Simulation summary

crystal; symmetry; case; measured; functional; remark; result
Hf3In; No. 223; -; -; r2SCAN; without LO-TO splitting; highest zone-center phonon frequency 212 cm⁻¹
trigonal barium disilicide; -; uniaxial [11-20] strain of -1.6%; unstrained BaSi2 (P-3m1): volume 25.20 Å³/atom (diffraction); MACE-MPA-0 (machine-learned potential); -; volume 25.5 Å³ per atom
HfNb2TiC4; P2/m; -; -; HSE06; -; formation energy -0.87 eV per atom
Mo3S5Te; No. 8; -; -; r²SCAN+D3(BJ); -; bulk modulus 52 GPa
RhAs (rhodium monoarsenide); No. 194; -; RhAs (Pnma): volume 15.09 Å³/atom (diffraction); MACE-MPA-0 (machine-learned potential); -; volume 16.4 Å³ per atom
B6As5N; P31m; -; -; PET-OMAD-S (machine-learned potential); -; bulk modulus 160 GPa
Na2LiSb; No. 216; -; -; r²SCAN+D3(BJ); -; volume 22.2 Å³ per atom
VIr2Zn; P4/mmm; -; -; OFR2; -; volume 13.6 Å³ per atom